Calculated properties

| crystal | symmetry | system | method | remark | result | experiment |
|---|---|---|---|---|---|---|
| tantalum niobium vanadium carbide (TaNb$_3$V$_2$C$_6$) | C2/m | (100) surface, d$_{slab}$ = 9.2 Å | GGA-PBEsol | - | mean distance to the nearest neighbour 2.095 Å; distance between the film's outermost nuclei 7.761 Å; shortest distance between two atoms 1.969 Å | - |
| SnGeS$_4$ | P2/m | two-dimensional (2D) nanosheet, thickness of 2 layers | r2SCAN+D3(BJ) | - | ionization potential 6.76 eV | - |
| BaSb$_2$O$_6$ | P$\bar{3}$1m | neutral O vacancy, 27-atom host supercell, chemical potentials taken from the elemental phases | MACE-MPA-0+D3(BJ) (machine-learned potential) | - | formation energy 4.32 eV | - |
| Bi$_5$SbSeTe$_8$ | - | neutral Se-on-Te antisite (site 3 of 8) in a sheet, simulation box of 30 atoms | HSEsol | - | ionization potential 5.72 eV | - |
| Si$_2$CGe | P3m1 | neutral Si-on-C antisite, 36-atom host supercell, chemical potentials taken from the elemental phases | GGA-PBEsol | - | formation energy -0.62 eV | - |
| PbSnI6 | R3 | - | rev-vdW-DF2 | - | volume 41.8 Å³ per atom | - |
| InGaP$_6$O$_{18}$ | P1 | - | DFT-LDA | doubtful | hole mass (harmonic mean over directions) 3.194 m_e | - |
| calcium bismuth niobium oxide (Ca$_2$BiNbO$_6$) | Amm2 | W on the Nb site, 1/4 substitution | r²SCAN | - | net spin moment of the cell 1 μB | - |
| Y-Au-Zn compound YAuZn$_4$ | P6/mmm | - | GGA-PBEsol | doubtful: it includes the strain energy of another functional's geometry | formation energy -0.34 eV per atom | - |
| α-Ga$_2$O$_3$ | - | - | DFT-LDA | doubtful: it includes the strain energy of another functional's geometry | formation energy -2.13 eV per atom | Ga2O3 (β, C2/m): formation enthalpy = -260.3 kcal/mol (298 K) |
| rock-salt CsCl | Fm-3m | (001) surface, 3.5 Å film | HSE | - | theoretical smallest direct gap 5.451 eV | bulk CsCl (CsCl type, Pm-3m): band gap = 8.3 eV (mostly low-temperature values) |
| Ga$_2$TeSe | P3m1 | - | MACE-MPA-0+D3(BJ) (machine-learned potential) | - | formation energy -0.44 eV per atom | - |
| InGaPAs | R3m | - | HSE06@PBE | - | theoretical band gap 0.74 eV | - |
| Rh-Pb compound RhPb$_2$ | I4/mcm | (101) surface, d$_{slab}$ = 11.0 Å | GGA-PBEsol | - | density of states within about 0.2 eV of the Fermi level 0.632 states/eV per atom | - |
| InGaPSb(11$\bar{2}$0) | P3m1 | d$_{slab}$ = 8.4 Å | HSE | - | theoretical band gap 1.72 eV | - |
| Th2SiGe | Pmc21 | neutral Ge interstitial, 32-atom cell, from the pure elements | r2SCAN+rVV10 | - | formation energy 1.99 eV | - |
| Ruddlesden–Popper KLaTiO$_4$ | - | - | r²SCAN | - | theoretical smallest direct gap 2.995 eV | band gap = 4.09 eV (powder) |
| Ga$_6$Se$_5$S | - | two-dimensional (2D) nanosheet | HSE06@PBE | - | theoretical widest gap near the Fermi level 2.857 eV; theoretical gap between filled and empty levels 2.857 eV | - |
| NbWS3Se | - | sheet | GGA-PBE | - | lattice constant a 3.312 Å; lattice constant b 5.739 Å; height between the outermost atoms 3.274 Å | - |
| Rh6LuLaB4 | P6/mmm, No. 191 | neutral vacant B site (site 2 of 2), 36-atom host supercell | GGA-PBE | - | density of states within about 0.4 eV of the Fermi level 0.402 states/eV per atom | - |
| SnGe$_2$Se$_2$Te | P3m1 | - | MACE-MPA-0 (machine-learned potential) | - | lowest optical phonon at the zone centre (negative if imaginary) 44.81 cm⁻¹ | - |
| molybdenum vanadium sulfide (MoVS$_4$) | P$\bar{6}$m2 | Sb on the vanadium site, 1/4 substitution | r2SCAN+D3(BJ) | - | lattice constant a 3.234 Å; lattice constant c 12.14 Å; mean distance from the doped site to its 6 nearest neighbours 2.504 Å; change in volume per atom 3.903 % | - |
| zirconium titanium silicide (ZrTiSi$_4$) | F222 | - | GGA-PBEsol | doubtful: it includes the strain energy of another functional's geometry | formation energy -0.63 eV per atom | - |
| magnesium zinc oxide (Mg$_3$ZnO$_4$) | R$\bar{3}$m | (11$\bar{2}$0) surface, d$_{slab}$ = 7.5 Å | GGA-PBEsol | - | electron affinity 3.29 eV | - |